First-principles data

PtRbCsCl6 (No. 216) by PET-OMat-S (machine-learned potential) -> volume 31.4 Å³/atom
MoWTeSe3 (No. 1) by rVV10 (remark: doubtful: it relaxed to a cell whose proportions differ from the given one's by over 8%) -> volume 22.7 Å³/atom
Ca6As3Br2Cl (No. 157) by vdW-DF2 -> volume 32.9 Å³/atom
Fe4Cr (No. 12), under uniaxial strain of +1.2% in the [001] direction by MEAM (force field) -> volume 11.9 Å³/atom
CV2 (No. 164) by r2SCAN -> volume 10.8 Å³/atom [experiment: CV2 (Pbcn): volume 10.99 Å³/atom (diffraction)]
TiSn3O8 (Fmm2), at 3 GPa by PBEsol -> volume 26.6 Å³/atom
rhombohedral BiBa2SbO6 by PBE+D3 -> volume 16.5 Å³/atom [experiment: volume 15.66 Å³/atom (diffraction)]
Co6MoW (No. 187), under uniaxial strain of -1% in the [11-20] direction by EAM (force field) -> volume 12.3 Å³/atom
Ga4Sb3As (No. 8) by PBE -> volume 28.4 Å³/atom
Mg2ZrO4 (Fd-3m) by PBE -> volume 11.8 Å³/atom
rock-salt PbTe (Fm-3m) by revTPSS -> volume 34.2 Å³/atom [experiment: volume 33.60 Å³/atom (diffraction)]
Zn4Mg3O7 (No. 160), R3m-ordered, unlike-pair fraction 14% by MACE-MPA-0 (machine-learned potential) -> volume 12.3 Å³/atom
Sn2S3Se (No. 10) by PBE+D3(BJ) -> volume 23.2 Å³/atom
ZrCo6Ge3Si3 (P-6m2) by PBEsol -> volume 12.3 Å³/atom
Pb2Al2Ni7 (No. 187) by PBEsol -> volume 13.6 Å³/atom
NaHSeO4 (No. 14), under uniaxial strain of +1.2% in the [001] direction by PBE -> volume 14.0 Å³/atom [experiment: unstrained NaHSeO4 (P21/c): volume 13.01 Å³/atom (diffraction)]
GaIn3P4 (No. 97), P = 0.5 GPa by PET-OMat-S (machine-learned potential) -> volume 20.4 Å³/atom
GaSb (No. 123) by PBEsol -> volume 23.4 Å³/atom
WSnS2Se2 (No. 187) by PBE+D3(BJ) -> volume 20.7 Å³/atom
hexagonal close-packed Y by r2SCAN -> volume 33.5 Å³/atom [experiment: volume 33.18 Å³/atom (diffraction)]
NbSiC2 (P-4m2) by optB88-vdW -> volume 12.6 Å³/atom
CdMnSSe (P3m1), spins ferromagnetic by PBE -> volume 26.0 Å³/atom
stage-1 RbC8, under uniaxial strain of +2.4% in the [010] direction by PET-OMAD-S (machine-learned potential) -> volume 13.4 Å³/atom
defect chalcopyrite Ga2HgS4 (No. 82) by PET-OMat-S (machine-learned potential) -> volume 23.7 Å³/atom [experiment: volume 22.21 Å³/atom (diffraction)]
tetradymite-type Sb2SeTe2, ε_biax = -1.6% in the (0001) plane by r2SCAN+D3(BJ) -> volume 30.4 Å³/atom [experiment: unstrained Sb2SeTe2 (R-3m): volume 30.32 Å³/atom (302 K, diffraction)]
MoWSe4 (No. 187) by rev-vdW-DF2 -> volume 20.6 Å³/atom
tetragonal HgAg2I4, ε_biax = +1.2% in the (001) plane by PBE -> volume 40.7 Å³/atom [experiment: unstrained HgAg2I4 (I-4): volume 36.01 Å³/atom (diffraction)]
Ce2ZrO6 (P-3m1), +1.6% biaxial strain in the (0001) plane by PBE -> volume 13.0 Å³/atom
GeSi5N8 (No. 6), ε_biax = -2.4% in the (100) plane by PBEsol -> volume 10.4 Å³/atom
Ta2O5 (Cm) by WC -> volume 12.6 Å³/atom [experiment: Ta2O5 (Pmmm): volume 12.73 Å³/atom (diffraction)]
InAl3P4 (No. 215), ε_biax = +1% in the (001) plane by PBEsol -> volume 21.8 Å³/atom
AuBr (P42/ncm), -1.5% uniaxial strain along [100] by PET-MAD-S 1.6+D3(BJ) (machine-learned potential) -> volume 27.3 Å³/atom [experiment: unstrained AuBr (P42/ncm): volume 28.02 Å³/atom (diffraction)]